Compound, Space group, Case, Theory, Remark, Result, expt.
CsRbAg2Br6, P4/mmm, "P4/mmm ordering, 67% unlike pairs", PET-OMat-S (machine-learned potential), "doubtful: the cells may differ in a second way, such as a distortion that only some of them made, so their differences needn't come from the stated change", ΔE relative to the I-4m2 configuration 6.723 meV/atom, -
uranyl fluoride (UO2F2), R-3m, -, DFT (LDA), -, volume 15 Å3/atom, volume 16.03 Å³/atom (diffraction)
H8NC3Cl, P21/c, +2.4% strain applied along the [010] axis, DFT-PBEsol, -, minimum optical phonon frequency ω_min at the Γ point (imaginary modes negative) 32.32 cm⁻¹; average high-frequency dielectric constant 2.556; static refractive index n(0) averaged over directions 1.599, -
Zr4N2O5, I4cm, -, HISS, -, calculated minimum direct band gap 4.468 eV; harmonic mean of the directional hole effective masses 1.547 m_0, -
BaHgZn2, R3m, -, HISS, -, calculated bandgap 0.0 eV, -
ScPt2Au, P4/mmm, -, LAK, -, R(589 nm) 66.46 %; n at 589 nm 4.817; extinction coefficient at 589 nm 4.859; n at 193 nm 1.280; extinction coefficient at 193 nm 1.706, -
Zr3TaSe8, C2/m, -, GFN1-xTB (tight binding), doubtful: it relaxed to a cell whose proportions differ from the given one's by over 8%, volume 23 Å3/atom, -
CsMg2Cd2As3, P4mm, -, DFT-r2SCAN, -, volume 28 Å3/atom, -